DFT results

| compound | space group | case | experimental value | functional | remark | result |
|---|---|---|---|---|---|---|
| Al4B2N2As3P | No. 1 | under an applied pressure of 15 GPa | - | PBEsol | - | reflectance at 589 nm 32.43 %; refractive index at 589 nm 3.622; extinction coefficient at 589 nm 0.277; refractive index at 193 nm 2.144; extinction coefficient at 193 nm 2.661 |
| C12H14Ru | No. 19 | under an applied pressure of 4.5 GPa | - | HSE06+D3(BJ) | doubtful: the cell isn't fully relaxed | calculated band gap 4.04 eV |
| Zr4Co7Ge6 | No. 229 | - | - | PBEsol | - | volume 13.8 Å³/atom |
| Li3VO4 | No. 12 | - | Li3VO4 (Pmn21): volume 10.65 Å³/atom (diffraction) | MACE-MPA-0+D3(BJ) (machine-learned potential) | - | volume 8.5 Å³/atom |
| CoLi7 | No. 225 | - | - | PBEsol+SOC | not the ground state | density of states within about 0.2 eV of the Fermi level 0.638 states/eV per atom; largest spin moment on one atom 1.312 μB; largest orbital moment on one atom, in size 0.179 μB |
| B3N2As | No. 155 | (0001) plane strained biaxially by -2.25% | - | rVV10 | - | energy relative to the unstrained cell 16.00 meV/atom; mean in-plane stress, positive in tension -8.887 GPa |
| BaSr2Sc4O9 | R-3m | - | - | WC | - | calculated smallest direct gap 2.857 eV |
| Cs2ReF6 | No. 164 | - | - | LDA | - | largest spin moment on one atom 1.375 μB |
| NaRuS3 | R-3 | - | - | MACE-MPA-0 (machine-learned potential) | - | elastic constant C44 3.10 GPa; Poisson's ratio (Hill average) 0.391; longitudinal speed of sound in a polycrystal 3.258 km/s; transverse speed of sound in a polycrystal 1.380 km/s; elastic Debye temperature 164.7 K |
| Zr3Nb3Ir2 | No. 25 | - | - | r2SCAN | - | volume 18.3 Å³/atom |
| In2Ga2AlSb5 | C2221 | +1% biaxial strain in the (001) plane, other dimensions held | - | PBEsol | - | energy relative to the unstrained cell 1.822 meV/atom; mean in-plane stress, positive in tension 0.979 GPa |
| Ru5Ni | No. 65 | - | - | r2SCAN | - | density of states within about 0.2 eV of the Fermi level 0.955 states/eV per atom |
| CrRu2Ir6 | No. 12 | (001) plane strained biaxially by +0.8% | - | r²SCAN-L | - | density of states within about 0.2 eV of the Fermi level 0.961 states/eV per atom |
| NaAlW2O8 | No. 164 | - | - | HSE06 | - | calculated smallest direct gap 6.299 eV; median energy of the optical transitions 10.43 eV |
| beta-GaSe | - | ε = +2% along [11-20], all other strain components zero | unstrained GaSe (P63/mmc): smallest direct gap 1.97 eV (powder, diffuse reflectance) | SCAN0 | - | calculated smallest direct gap 2.559 eV |
| Nb4CuTe8 | No. 216 | at the lattice parameters of V4CuTe8 | - | PBEsol | - | bulk modulus 98 GPa |
| CdGa2SnAs4 | No. 121 | - | - | TASK | - | electron effective mass 0.05 m_e |
| Ta4VC4 | No. 87 | - | - | MACE-MPA-0 (machine-learned potential) | - | formation energy -0.64 eV/atom |
| HfTe5 | Cmcm | +3% uniaxial strain along [001], other dimensions held | - | r²SCAN+D3(BJ) | - | uniaxial stress, positive in tension 1.895 GPa |
| CBr2OS | No. 14 | - | - | HSE06+D3(BJ) | - | calculated smallest direct gap 3.845 eV; hole mass (harmonic mean over directions) 2.886 m_e; shear modulus (Hill average) 4.68 GPa; Young's modulus (Hill average) 11.80 GPa; Poisson's ratio (Hill average) 0.261 |
| VMo3 | No. 225 | under an applied pressure of 2.5 GPa | - | r2SCAN | - | density of states within about 0.2 eV of the Fermi level 0.502 states/eV per atom; mean Fermi velocity 6.790 10⁵ m/s |
| Ni2AuZn | No. 139 | (001) plane strained biaxially by -0.75% | - | PBEsol | doubtful: the average over energy may be far from the value at the Fermi level itself, and can even change the other way | density of states within about 0.2 eV of the Fermi level 0.886 states/eV per atom |
| TiAlBr6 | No. 148 | - | - | rVV10 | - | density of states within about 0.2 eV of the Fermi level 0.544 states/eV per atom; spin polarisation near the Fermi level 99.97 %; largest spin moment on one atom 0.870 μB |
| TiCrIr6 | No. 123 | - | - | PBEsol | - | magnetic moment 0.07 μB/atom |